Calculated properties

Compound  Space group  Case  Theory  Remark  Result  measured
Zn3BeO4  I-42m  -  r2SCAN  no self-trapped carrier was found  hole self-trapping energy 0.00 eV  -
Ca12V7WO32  P1  -  PBE0  -  largest atomic moment 0.69 μB; magnetisation 0.02 T  -
LaRuSi3  I4mm  (110) facet  r2SCAN  -  surface energy 1.4 J/m²  -
Na2HfO3  C2/m  neutral O monovacancy, O-rich chemical potentials  r2SCAN  -  formation energy 7.0 eV  -
LiGaGe  P63mc  -  r²SCAN+rVV10  -  volume 17 Å³ per atom  volume 17.07 Å³/atom (diffraction)
ordered Na0.875Li0.125SrMnH6  Cm  -  r2SCAN  -  formation energy -0.3 eV per atom  -
Mo6Co7  R-3m  -  r2SCAN  -  formation energy 0.1 eV per atom  -
Lu3Pt4  R-3  -  r2SCAN  -  shear modulus 35 GPa; Young's modulus 98 GPa  -
Ti4N  Cmmm  -  r²SCAN+rVV10  -  formation energy -0.9 eV per atom  -
Zr4Ti3  P63/m  (21-31) facet  r2SCAN  -  surface energy 2.0 J/m²  -
BaMg6Ga2  P4/mmm  (112) facet  r2SCAN  on (112), next to Ba, Ga and Mg  energy of H2's fragments side by side in r2SCAN -0.65 eV  -
Tc2Si  I4/mmm  -  r2SCAN  -  volume 13 Å³ per atom  -
double perovskite Sr2NiTeO6  C2/m  -  HSE06 (on a learned potential's structures, which DFT didn't relax again where its forces were small, with any size correction from that potential's own relaxations, and in HSE06's lattice)  here with no correction for the supercell's size  migration barrier for O by vacancies in all three directions, by HSE06 1.70 eV  -
cubic BaFeO3  -  -  r2SCAN  -  density 6.55 g/cm³; energy above competing phases 67 meV/atom; cohesive energy 5.24 eV/atom; states at Fermi level 0.11 per eV per atom  BaFeO3 (perovskite type): density 6.303 g/cm³ (X-ray cell volume)
VPt8  I4/mmm  (411) facet  r2SCAN  -  work function 5.3 eV  -
NdCuO2  R-3m  -  r2SCAN  4f moments left out  magnetic moment 0.0 μB per atom  -
Cd8PbGe7P16  I-4  -  r²SCANh  -  magnetic moment 0.0 μB per atom  -
Rh2PtSn4  C2/m  (10-1) facet  r2SCAN  -  work function 4.2 eV  -
Co8Ga  I4/mmm  Sb at infinite dilution  r2SCAN  -  heat of solution of Sb 0.96 eV; heat of solution of Sb at saturation 1.15 eV; change of volume by one atom of Sb 6.4 Å³  -
L12 Pt3Ag  Pm-3m  -  r2SCAN  -  formation energy 0.0 eV per atom  -
W3Cr  Fm-3m  (110) facet  r2SCAN  -  work function 4.9 eV  -
Y7Mg3Ge8  P21  -  r2SCAN  -  mean energy of a set of vacancies 0.93 eV  -
Ba2HfS4  I4/mmm  -  r²SCAN+rVV10  -  binding energy of a hydrogen-like acceptor 35.4 meV; orbital radius of a hydrogen-like acceptor 7.3 Å; static permittivity that screens a point charge 27.2  -
Ba8Sr8PbTi15O48  Imm2  -  r²SCANh  -  calculated band gap with spin-orbit coupling 3.16 eV; density 5.79 g/cm³; energy above competing phases 19 meV/atom  -
Tl3TaS4  I-43m  -  r²SCAN+rVV10  -  shear modulus 7 GPa; Young's modulus 19 GPa  -
MnIr4Ga3  Pmmm  -  r2SCAN  -  magnetic moment 0.0 μB per atom  -
ordered Sr0.25Ca0.75O  R-3m  -  r2SCAN  -  density 3.87 g/cm³; energy above competing phases 21 meV/atom; cohesive energy 5.56 eV/atom  -
CaV2O6  C2/m  -  r2SCAN  -  electronic permittivity 3.74; lowest optical vibration at Γ 113 cm⁻¹; highest vibration at Γ, with the longitudinal shift 1051 cm⁻¹  -
AgCd2InSe4  I-42m  -  DD-r²SCANH with spin-orbit coupling  -  excess of the least direct gap over the band gap by DD-r2SCANH 0.00 eV  -
SrRu2B2  Fddd  (100) facet  r2SCAN  -  work function 3.2 eV  -
Ba3In4O9  R32  -  the Wannier-Mott model (on r²SCAN's masses and permittivity)  by the Wannier-Mott model  calculated binding energy of the exciton that the optical gap counts 0.17 eV  -
Cu2TaPdTe4  P-42m  neutral Te monovacancy, Te-rich chemical potentials  r²SCAN+rVV10  -  formation energy 3.1 eV  -